Crystal; Space group; System; Theory; Remark; Result; measured
TaRuRhGa(100) surface; I-4m2; 10.3 Å thin film; r2SCAN+SOC; -; electronic DOS in a window of about ±0.2 eV centered on the Fermi energy 0.625 states/eV per atom; -
Ca2PtO4; Cmmm; N-on-O substitution (4-fold site), substituted fraction x = 1/16; HSE06 hybrid DFT; -; "calculated largest eigenvalue gap in the neighborhood of the Fermi level 2.204 eV; calculated HOMO-LUMO gap 2.204 eV; total magnetization of the cell 1 μB; maximum spin magnetic moment on a single atom 0.618 μB"; -
Mn2SCl2; C2/m; neutral Mn vacancy, 30-atom cell; HSE06 hybrid DFT; -; "calculated largest eigenvalue gap in the neighborhood of the Fermi level 1.786 eV; calculated HOMO-LUMO gap 0.978 eV; total magnetization of the cell 3 μB; maximum spin magnetic moment on a single atom 4.513 μB"; -
Mg6BiSbN; F-43m; -; LAK; -; atomic volume 20.1 A^3/atom; -
Ta2Ir2AlSb; Fdd2; neutral Al vacancy, 24-atom cell, from the pure elements; HSE06 hybrid DFT; doubtful: it includes the strain energy of another functional's geometry; defect formation enthalpy ΔH_f 5.80 eV; -
NaLuSe2(11-20) surface; R-3m; 6.0 Å thin film; HSE06 hybrid DFT; -; E_surf 0.84 J/m^2; -
Sr3Sc2Cu2O5Se2; I4/mmm; S-on-Se substitution, substituted fraction x = 1/4; r2SCAN meta-GGA; -; "calculated largest eigenvalue gap in the neighborhood of the Fermi level 2.090 eV; calculated HOMO-LUMO gap 2.090 eV"; undoped Sr3Sc2Cu2O5Se2 (I4/mmm): band gap = 2.9 eV
tin monoxide; Pca2_1; nanosheet, 1-layer; r2SCAN+rVV10; -; m_e* 0.71 m_e; -
MgHgZn2S4(11-20) surface; R3m; 5.9 Å thin film; r2SCAN meta-GGA; -; electron affinity 3.63 eV; -
Sc2C3N6; R32; -; HSE06 hybrid DFT; -; "Hill-averaged shear modulus G_H 35.39 GPa; polycrystalline Young's modulus (Hill) 94.74 GPa; c11 104.4 GPa; c12 56.34 GPa; c13 89.41 GPa; c33 358.7 GPa"; -
Ba5Sr4Mg(101) surface; P4/mmm; 8.6 Å thin film; BEEF-vdW; -; vacuum work function 2.58 eV; -
YScGe2O7; C2; neutral vacancy on the O sublattice (site 3 of 4), 33-atom supercell, elemental reference states; r2SCAN meta-GGA; -; defect formation enthalpy ΔH_f 4.03 eV; -
MoVPt2Se8; P2; neutral vacancy on the Se sublattice (site 2 of 4), supercell of 24 atoms; rVV10; doubtful: the average over energy may be far from the value at the Fermi level itself, and can even change the other way; electronic DOS in a window of about ±0.4 eV centered on the Fermi energy 0.416 states/eV per atom; -
Ba2SrS3; P-3m1; (10-10) surface, 15.2 Å film; SCAN; -; electron affinity 2.06 eV; -
PtSeTe; C2/m; (010) surface, 6.0 Å film; GGA-PBEsol; -; E_surf 0.86 J/m^2; -
YNi4Sb2; P4_2/mnm; -; HSE06 hybrid DFT; -; electronic DOS in a window of about ±0.4 eV centered on the Fermi energy 0.496 states/eV per atom; -
Cu2CdIn2Se5(010) surface; Cm; 4.1 Å thin film; N12; doubtful: it includes the strain energy of another functional's geometry; E_surf 0.22 J/m^2; -
ordered Sn0.0625Si0.4375Ge0.5; P3m1; neutral Sn antisite on the Si site (site 1 of 3), supercell of 32 atoms; PBE0; -; "calculated largest eigenvalue gap in the neighborhood of the Fermi level 1.309 eV; calculated HOMO-LUMO gap 1.309 eV"; -
Ca2AlF8(100) surface; C2/m; 8.8 Å thin film; PET-MAD-S 1.6 (machine-learned potential); -; E_surf 0.73 J/m^2; -
Zr2Ta2Rh(110) surface; I4/mmm; 9.4 Å thin film; r2SCAN meta-GGA; -; vacuum work function 4.21 eV; -
Cs4F3Br; Pmmm; -; GGA-PBEsol; -; maximum zone-centre vibrational frequency of the computational cell 190.5 1/cm; -
orthorhombic calcium stannate; -; Bi-on-Sn substitution, substituted fraction x = 1/8; DD-r2SCANH; -; "calculated largest eigenvalue gap in the neighborhood of the Fermi level 2.143 eV; calculated HOMO-LUMO gap 1.743 eV; total magnetization of the cell 1 μB; maximum spin magnetic moment on a single atom 0.182 μB"; undoped CaSnO3 (orthorhombic perovskite, Pnma): band gap = 4.4 eV
ordered CaSe0.8Te0.2; I4/m; neutral interstitial H atom, supercell of 30 atoms; r2SCAN meta-GGA; doubtful; maximum spin magnetic moment on a single atom 0.436 μB; -
Fe4Co3Ni9; P-4m2; Pd substituting for Ni (site 3 of 5), 11.1% Pd; PBEsol+DMFT; -; "largest paramagnetic-state d-shell local moment at long times 2.623 μB; largest instantaneous d-shell magnetic moment 2.808 μB"; -
ScTe3; Cmcm; -; rVV10; -; electronic DOS in a window of about ±0.2 eV centered on the Fermi energy 0.325 states/eV per atom; -
thortveitite-type scandium pyrogermanate; -; Li-on-Ge substitution, substituted fraction x = 1/6; HISS; -; "calculated HOMO-LUMO gap 3.790 eV; total magnetization of the cell 3 μB; maximum spin magnetic moment on a single atom 0.835 μB"; -
Ti5Nb4; Fmmm; -; r2SCAN+D3(BJ); -; atomic volume 17.1 A^3/atom; -
BaCrS2(100) surface; P4/nmm; 9.1 Å thin film; HSE06 hybrid DFT; doubtful: it includes the strain energy of another functional's geometry; E_surf 0.56 J/m^2; -
Ir2In5(001) surface; C2/c; 11.4 Å thin film; r2SCAN meta-GGA; -; "⟨d_NN⟩ 2.651 Å; film thickness measured between the outermost atomic centers 11.03 Å; minimum atomic pair distance r_min 2.517 Å"; -
θ-alumina(100) surface; C2/m; 17.2 Å thin film; rigid-ion Morse (force field); -; E_surf 1.73 J/m^2; Al2O3 (phase not stated): mean surface energy = 0.905 J/m² (face)
Nb2CSi; P6_3/mmc; -; r2SCAN+D3(BJ)+SOC; doubtful: it includes the strain energy of another functional's geometry; enthalpy of formation -0.65 eV per atom; -
Ta2W3Mo2; C2/m; neutral Ta vacancy, 28-atom cell, from the pure elements; HSE06 hybrid DFT; doubtful: it includes the strain energy of another functional's geometry; defect formation enthalpy ΔH_f 4.27 eV; -